First-principles data

Calculations on Fe substituting for Zn in InGaZnO4 in R3m (1 in 4) with r2SCAN+rVV10 (remark: doubtful: the run may have ended in a false, metastable or unconverged electronic or spin state) yield a substitution energy of 1.0 eV.
Calculations on Ca2Pd4Ga3Sb in P-4m2 with r2SCAN meta-GGA yield a cell length a of 4.384 Å and a c-axis lattice parameter of 10.28 Å.
With r2SCAN meta-GGA, we obtain for Cu-site Ag in Ti6CuZn in P4/mmm (1 of 4 replaced) a cell length a of 3.988 Å, a c-axis lattice parameter of 8.019 Å, a ⟨d_NN⟩ (dopant site, 12-fold coordination) of 2.879 Å and a ΔV/V (per-atom volumes) of 1.166 %.
Calculations on RbMg4P2As in P4/mmm with r2SCAN meta-GGA yield a calculated maximum gap around the Fermi energy of 1.510 eV and a calculated HOMO-LUMO gap of 1.510 eV.
With PET-OMat-S (machine-learned potential), we obtain for the (100) surface of PtNi3Al4 in I4/mmm (6.2 Å film) a surface energy of 1.4 J m-2.
With vdW-DF-C09, we obtain for the (110) surface of LiCaCoH6 in F-43m (7.1 Å film) a surface energy of 0.9 J m-2.
With r2SCAN meta-GGA, we obtain for Y4Ni3Ga in Pmm2 a density of states within about 0.4 eV of the Fermi energy of 0.753 states/eV per atom.
With DFT (PBEsol), we obtain for a (1 1 0)-oriented surface of Ti3IrCo2 in P4/mmm (thickness t = 8.3 Å) an electron work function of 4.3 eV.
Calculations on the (010) surface of NiGeP3 in Cc (21.1 Å film) with HSE06 hybrid DFT (remark: doubtful: it includes the strain energy of another functional's geometry) yield a surface energy of 0.7 J m-2.
With r2SCAN meta-GGA, we obtain for a neutral As-site vacancy (site 2 of 2) in ordered GaAs0.75Sb0.25 in Pmm2 (32 atoms per supercell) a total spin magnetic moment of the cell of 0.926 μB and a largest atomic spin magnetic moment of 0.089 μB.
Calculations on a (110)-oriented film of Ta4Rh (~10 Å slab cut parallel to the {310} planes of the cubic parent structure) with DFT (PBEsol) yield a cell length a of 3.301 Å, a unit cell dimension b of 10.08 Å, a mean nearest-neighbour distance of 2.716 Å and a vertical height h between the lowest and highest atoms of 8.604 Å.
Calculations on rutile germanium dioxide with rSCAN (remark: doubtful: it includes the strain energy of another functional's geometry) yield an E_form of -1.9 eV atom⁻¹. In experiments on GeO2 (P42/mnm), the formation enthalpy is -580.1 kJ/mol (298.15 K).
Calculations on the (10-10) surface of Ti3MoRh2 in P-3m1 (7.5 Å film) with GAM (remark: doubtful: it includes the strain energy of another functional's geometry) yield a surface energy of 2.9 J m-2.
Calculations on Ta5Nb2Co6 in R-3m with MACE-MPA-0 (machine-learned potential) yield a wavenumber of the lowest-lying optical phonon at the Brillouin zone centre (negative if imaginary) of 65.72 cm⁻¹.
Calculations on Zr2SnTiTe8 in C2/m with HSE06+D3(BJ) yield a calculated E_gap of 0.0 eV.
Calculations on a (0 0 1)-oriented surface of Co2PdNi6 in C2/m (thickness t = 21.3 Å) with HSE06 hybrid DFT yield a density of states within about 0.2 eV of the Fermi energy of 0.241 states/eV per atom, a spin polarization near E_F of -13.24 % and a largest atomic spin magnetic moment of 2.211 μB.
Calculations on a neutral Ag-site vacancy (site 1 of 3) in Ag6Zn6Sn in C2/m (26 atoms per supercell) with optB88-vdW yield a density of states within about 0.4 eV of the Fermi energy of 0.296 states/eV per atom.
With r2SCAN meta-GGA, we obtain for Ga-site In (next to 2 As and 2 P) in Ga5P2As2Sb in C2 (1 of 15 replaced) a calculated maximum gap around the Fermi energy of 1.188 eV and a calculated HOMO-LUMO gap of 1.188 eV.
Calculations on a (1 1 0)-oriented surface of ScTiCo2 in P4/mmm (thickness t = 4.2 Å) with DFT (PBEsol) yield an electron work function of 3.8 eV.
Calculations on NaLi4NBr2 in R-3m with r2SCAN meta-GGA yield an E_form of -1.1 eV atom⁻¹.
With r2SCAN meta-GGA, we obtain for the (10-10) surface of Nb2RuCo3 in P63/mmc (12.4 Å film) a surface energy of 2.6 J m-2.
Calculations on a (0 1 0)-oriented surface of Sc4NS in C2/m (thickness t = 8.4 Å) with DFT (PBEsol) yield a surface energy of 1.6 J m-2.
With DFT-LDA, we obtain for Bi substituting for Al (site 1 of 2) in rhombohedral Al4C3 in R-3m (1 in 28) (remark: doubtful: it includes the strain energy of another functional's geometry) a substitution energy of 6.8 eV.
With r2SCAN meta-GGA, we obtain for S substituting for As (site 2 of 5) in Ga2Al4As5Sb in Cm (1 in 15) (remark: doubtful) a substitution energy of 0.4 eV.
Calculations on La2PdAl2 in C2/m with HSE06 hybrid DFT (remark: doubtful: it includes the strain energy of another functional's geometry) yield an E_form of -0.7 eV atom⁻¹.
With optB88-vdW, we obtain for a (11-20)-oriented film of Ga4AlN2P3 (thickness ≈ 7 Å, indices referred to the ordered cell) an E_vac − E_CBM of 4.4 eV.
Calculations on a (0 0 1)-oriented surface of BaCuGa2 in Cmcm (thickness t = 7.1 Å) with HSE06 hybrid DFT yield an electron work function of 3.4 eV.
Calculations on a (1 0 0)-oriented surface of Ru5Rh in C2/m (thickness t = 14.1 Å) with HSE06 hybrid DFT yield a density of states within about 0.2 eV of the Fermi energy of 0.797 states/eV per atom.
With r2SCAN meta-GGA, we obtain for the (010) surface of K2AgAuS2 in C2/m (9.5 Å film) an E_vac − E_VBM of 4.6 eV.
Calculations on a (1 0 1)-oriented surface of Ti2Rh4Ni2B in I4/mmm (thickness t = 13.2 Å) with DFT (PBEsol) yield a density of states within about 0.2 eV of the Fermi energy of 0.855 states/eV per atom.
With HSE06 hybrid DFT, we obtain for the (10-10) surface of Ni2Zn2Ge in P-3m1 (6.8 Å film) (remark: doubtful: it includes the strain energy of another functional's geometry) a surface energy of 1.6 J m-2.
Calculations on HfNb2WSi2 in Fmm2 with r2SCAN+D3(BJ)-ATM yield a density of states within about 0.4 eV of the Fermi energy of 0.611 states/eV per atom.